[BLYP] zircon-type HoPO4: bulk modulus K = 131 GPa; vs lab value: bulk modulus = 152 GPa (zircon, single crystal, 300 K, high-pressure single-crystal XRD)
[HSE06+D3] hexagonal CrH: bulk modulus K = 91 GPa; vs lab value: bulk modulus = 248 GPa (298 K, DAC XRD compression)
[r2SCAN, Reuss's bound, as under hydrostatic pressure] reedmergnerite (NaSi3BO8): bulk modulus K = 70 GPa; vs lab value: bulk modulus = 68.7 GPa (triclinic feldspar, B ordered in T1o, high-pressure powder X-ray diffraction)
[LDA] Cs2KMnF6 [Fm-3m]: bulk modulus K = 49 GPa
[PBE0] almandine (Fe3Al2Si3O12): bulk modulus K = 176 GPa; vs lab value: bulk modulus = 180 GPa (garnet (almandite), 298 K, isothermal, K0' set to 4.0, X-ray diffraction)
[revPBE+D3] Cl1 O1 Ti1 [Pmmn]: bulk modulus K = 49 GPa; vs lab value: bulk modulus = 31 GPa (orthorhombic layered oxyhalide, ambient-pressure phase, 300 K, synchrotron x-ray powder diffraction)
[r2SCAN+D3, Reuss's bound, as under hydrostatic pressure] B1 Fe1 O4 Pb1 [Pnma]: bulk modulus K = 58 GPa
[BLYP, under hydrostatic pressure] hübnerite (MnWO4): bulk modulus K = 105 GPa; vs lab value: bulk modulus = 131 GPa (single crystal, high-pressure single-crystal diffraction of Macavei and Schulz)